Simulation summary

We ran r²SCAN on hexagonal Gd2O3 (applied [11-20]–[1-100] shear of +3.6%) and found that its magnetic moment per atom is 2.80 Bohr magnetons per atom.
When FeCo2Ga in Fm-3m (under 6 GPa pressure) is calculated with LAK, the magnetic moment per atom is 1.37 Bohr magnetons per atom. Measurements on FeCo2Ga (Fm-3m) at ambient pressure find a saturation moment per atom of 1.292 μB.
When Ca2MnO4 in I4/mmm is calculated with r²SCAN (remark: not the ground state), the magnetic moment per atom is 0.43 Bohr magnetons per atom.
We ran WC on Fe3Co3Pt2 in Pmm2 and found that its magnetic moment per atom is 1.68 Bohr magnetons per atom.
We ran HSE06 on Y4Rh2Co2BC in I4/mmm (ε_[001] = -1.5%, uniaxial) and found that its magnetic moment per atom is 0.25 Bohr magnetons per atom.
When MnSn2 in I4/mcm ((110) in-plane biaxial strain of +2.4%) is calculated with r²SCAN, the magnetic moment per atom is 1.17 Bohr magnetons per atom.
We ran r²SCAN on MnAl in Pm-3m (ε_[111] = -0.75%, uniaxial) and found that its magnetic moment per atom is 1.58 Bohr magnetons per atom.
When TiV2Ta3Ge3 in Amm2 is calculated with r²SCAN, the magnetic moment per atom is 0.35 Bohr magnetons per atom.